First-principles data

InAl3O6 [R-3]
functional: r²SCAN
minimum optical phonon frequency ω_min at the Γ point (imaginary modes negative): 131.9 1/cm
average lattice thermal conductivity at 300 K: 11.33 W/(m·K)
κL perpendicular to c at 300 K: 12.77 W/(m·K)
isotropic average of the lattice thermal conductivity tensor at 300 K in the absence of isotopic disorder: 11.34 W/(m·K)

AlIn₃P₃N [Pmm2]
functional: HSE
minimum optical phonon frequency ω_min at the Γ point (imaginary modes negative): 61.44 1/cm

Ni₅Fe₄ [I4/mmm]
functional: MACE-MPA-0 (machine-learned potential)
C44: 117.3 GPa
ν (Hill average): 0.312
longitudinal acoustic velocity (polycrystalline average): 5.840 km/s
polycrystalline shear wave velocity: 3.052 km/s
Debye temperature from elastic constants: 451.3 K

Cu2CdTiS2Se2 [Fmm2]
functional: DFT-LDA
computed minimum direct band gap: 0.695 eV

CeOHI [R-3m]
functional: HSE06+D3(BJ)
enthalpy of formation: -2.11 eV atom⁻¹

ordered Hg₀.₈Cd₀.₂S [R3m]
functional: HISS
computed band gap: 1.02 eV

1T-vanadium disulfide, shear strain of +1.12% between the [11-20] and [0001] directions
functional: rVV10
minimum optical phonon frequency ω_min at the Γ point (imaginary modes negative): 173.9 1/cm

ordered Ta₁.₅Nb₁.₅Pt [Pmm2]
functional: r²SCAN+D3(BJ)-ATM
V/N: 17.1 Å³ per atom

CsPbO6I [P312]
functional: PBEsol+D3
computed minimum direct band gap: 1.661 eV

BaCu2Bi2 [P4/nmm]
functional: r²SCAN
enthalpy of formation: -0.39 eV atom⁻¹

In₃AlN₂PAs [P1], -3% [001] uniaxial strain, lateral dimensions fixed
functional: r²SCAN
minimum optical phonon frequency ω_min at the Γ point (imaginary modes negative): 80.73 1/cm

SrCaN2H [P-1]
functional: GGA-PBEsol
near-Fermi-level density of states (DOS, window half-width ≈ 0.4 eV): 0.367 states/eV per atom
Hill-averaged shear modulus GH: 22.76 GPa
modulus of elasticity (Hill average): 58.27 GPa
ω_max(Γ) of the simulation cell: 1303 1/cm
enthalpy of mixing ΔH_mix from the C2/c end members Sr₂N₂H and Ca₂N₂H: 9.016 meV atom⁻¹
ν (Hill average): 0.280

MnRuTe₄ [P2/m]
functional: DFT-LDA
near-Fermi-level density of states (DOS, window half-width ≈ 0.2 eV): 0.674 states/eV per atom
spin polarization around the Fermi energy: -13.10 %
maximum local spin moment: 2.954 Bohr magnetons

Pd₃V [P4/mmm]
functional: r²SCAN+SOC
V/N: 14.4 Å³ per atom
experiment: Pd3V (I4/mmm): volume 14.34 Å³/atom (diffraction)

Sn₂Zn [Fm-3m]
functional: GGA-PBEsol
minimum optical phonon frequency ω_min at the Γ point (imaginary modes negative): 78.04 1/cm

VCu₂LiSe₃S [Cm]
functional: GGA-PBEsol
remark: doubtful
static dielectric constant κ: 7.2